Calculated properties

We ran DFT (PBEsol) on GdBaS2 (R-3m) (-1.2% (0001) biaxial strain) and found that its strain normal to the (0001) plane is 1.078 %.
We ran DFT (PBEsol) on Ti2WCr3C6 (C2/m) (-4.5% strain applied along the [010] axis) and found that its net magnetic moment is 0.15 μB/atom.
When Bi2Ge2O7 (Fd-3m) is calculated with r2SCANh, the calculated smallest direct gap is 4.384 eV.
We ran r2SCAN+D3(BJ) on C2H5F6N2Bi (P2_1/c) and found that its mean distance from the Bi site to its 6 nearest neighbours is 2.004 Å.
When SnSi4C (Imm2) (-3.6% (001) biaxial strain) is calculated with r2SCAN meta-GGA (remark: doubtful), the energy relative to the unstrained cell is 24.33 meV/atom.
When Al12Pt3Co (P4/mmm) (-0.75% (001) biaxial strain) is calculated with r2SCAN meta-GGA, the strain normal to the (001) plane is 0.516 %.
When HfZrMoTiO8 (P222) (+1.6% uniaxial strain along [010], other dimensions held) is calculated with sX-LDA, the largest spin moment on one atom is 1.777 μB.
We ran DFT (PBEsol) on BiHg3I3 (Pm) and found that its volume is 38.9 Å³/atom.
We ran r2SCAN+D3(BJ) on Li10SiP2Se12 (P42mc) and found that its volume is 21.6 Å³/atom.
We ran HSE06 hybrid DFT on Pb2HfSrO6 (F-43m) (remark: doubtful) and found that its hole mass (harmonic mean over directions) is 0.638 m_e.
When Al5GaInP7 (R3m) (+2% (0001) biaxial strain) is calculated with revPBE0, the calculated band gap is 2.75 eV.
When SnAuNi2 (F-43m) is calculated with r2SCAN meta-GGA, the volume is 14.8 Å³/atom.
We ran DFT (PBEsol) on CoIr (P3m1) and found that its volume is 12.5 Å³/atom.
We ran PET-OMat-S (machine-learned potential) on ZnPb3SeTe3 (P3m1) (remark: without LO-TO splitting) and found that its highest zone-center phonon frequency is 156 cm-1.
We ran r2SCAN meta-GGA on Hf2NbCo9 (R-3m) (remark: doubtful: a missing or small moment may come from starting with too little spin, or none) and found that its formation energy is -0.03 eV/atom.
We ran r2SCAN meta-GGA on LiNbFeSn (F-43m) (-0.5% biaxial strain in the (001) plane) and found that its calculated band gap is 0.82 eV.
We ran SevenNet-0+D3(BJ) (machine-learned potential) on CuSrBaAsO (Cm) and found that its volume is 22.3 Å³/atom.
When InCaSeS (R3m) is calculated with r2SCAN meta-GGA, the density is 4.464 g/cm³, the mean distance to the nearest neighbour is 2.880 Å, the lattice constant a is 4.076 Å, the lattice constant c is 20.63 Å and the mean distance from the In site to its 6 nearest neighbours is 2.929 Å.
When Zn4HgMg3Se8 (P3m1) is calculated with r2SCAN meta-GGA, the formation energy is -0.98 eV/atom.
We ran r2SCAN meta-GGA on CdTiGa2 (P4/mmm) and found that its density of states within about 0.2 eV of the Fermi level is 0.323 states/eV per atom, its mean Fermi velocity is 6.455 10⁵ m/s, its shear modulus (Hill average) is 53.26 GPa, its Young's modulus (Hill average) is 136.2 GPa, its elastic constant C11 is 172.1 GPa and its elastic constant C12 is 68.31 GPa.
When BiGaCd2O6 (R3) is calculated with rMGGAC, the calculated smallest direct gap is 0.946 eV.
When Cu4Ni3Mo (P-4m2) is calculated with DFT-LDA, the bulk modulus is 225 GPa.
We ran r2SCAN meta-GGA on Ir6NiRu (Cmmm) (remark: doubtful: the average over energy may be far from the value at the Fermi level itself, and can even change the other way) and found that its density of states within about 0.2 eV of the Fermi level is 1.084 states/eV per atom.
When VB2 (R-3m) (at the lattice parameters of CrB2) is calculated with HSE06 hybrid DFT, the calculated band gap is 0.00 eV. In experiments on unstrained VB2 (P6/mmm), the band gap is 0 eV (a metal, no gap).
When Ni12Pt3Fe (P4/mmm) (at 6 GPa) is calculated with MACE-MPA-0 (machine-learned potential), the volume is 11.7 Å³/atom.
When Nb5VCoAu (Pmm2) is calculated with DFT-LDA, the density of states within about 0.2 eV of the Fermi level is 1.253 states/eV per atom.
We ran HSE06 hybrid DFT on Ni3PdZr3As4 (Pm) and found that its calculated band gap is 0.00 eV.
We ran r2SCAN meta-GGA on tetragonal scheelite VBiO4 ((001)-plane biaxial strain: +1.6%, cell clamped out of plane) and found that its hole mass (harmonic mean over directions) is 1.189 m_e, its energy relative to the unstrained cell is 6.615 meV/atom and its mean in-plane stress, positive in tension is 5.009 GPa.
When Al2PdF8 (C2/m) is calculated with PBEsol+DMFT, the largest lasting moment of a d shell in the paramagnet is 1.879 μB and the largest instantaneous moment of a d shell is 1.908 μB.
When GdCuO3 (R-3c) is calculated with SevenNet-0 (machine-learned potential), the formation energy is -1.97 eV/atom.
We ran HSE06 hybrid DFT on InSc2YP (P4/mmm) and found that its density of states within about 0.2 eV of the Fermi level is 0.346 states/eV per atom.
We ran DFT (PBEsol) on LaFeSn2 (Cmcm) and found that its calculated band gap is 0.00 eV.